crystal  space group  system  theory  remark  result  measured
Rh2O3(II)-type In$_2$O$_3$  -  +3% isotropic strain within the (010) plane  PET-OMat-S (machine-learned potential)  -  V/N 13 A^3/atom  unstrained In2O3 (R-3c): volume = 12.61 Å³/atom (diffraction)
Cu$_2$MgGeTe$_4$  I-4  -  GGA-PBEsol  -  C$_{44}$ 25.40 GPa; VRH Poisson's ratio 0.334; v$_L$ (polycrystal) 3.730 km/s; polycrystalline shear wave velocity 1.864 km/s; Debye characteristic temperature from elastic data 205.3 K  -
intermetallic MgHfIrTl  F-43m  -  DFT-LDA  -  bulk modulus 163 GPa  -
intermetallic Sr$_3$Ga$_2$SnPb  Imm2  -  HSE06 hybrid DFT  -  bulk modulus 37 GPa  -
Sn$_2$Ge$_2$SSe$_3$  R3m  uniaxially strained by +1.5% along [11-20]  r²SCAN+rVV10  doubtful: the k-points may have missed a band edge, or a crossing of bands  calculated lowest direct band-gap energy E$_{dir}$ 0.212 eV  -
gallium aluminum antimonide Ga$_4$AlSb$_5$  Imm2  -  MACE-MPA-0 (machine-learned potential)  -  Debye characteristic temperature from elastic data 239.6 K  -
intermetallic In$_2$Pb  C2/m  -  PET-MAD-S 1.6 (machine-learned potential)  -  E$_f$ 0.0 eV per atom  -
Ca2Pd3Al  R-3m  -  MACE-MPA-0 (machine-learned potential)  -  V/N 19 A^3/atom  -